First-principles data

With DFT-LDA, we obtain for WS2 (space group P6_3/mmc) ((0001) biaxial strain, ε = +3.6%) a theoretical band gap of 0.51 eV. In the lab, unstrained WS2 (2H, P63/mmc) shows a band gap of 1.4 eV (bulk, indirect).
With GGA-PBEsol, we obtain for Sr2InNbO6 (space group Fm-3m) a volume of 13.5 Å³/atom. In experiments on Sr2InNbO6 (P21/c), the volume is 13.36 Å³/atom (diffraction).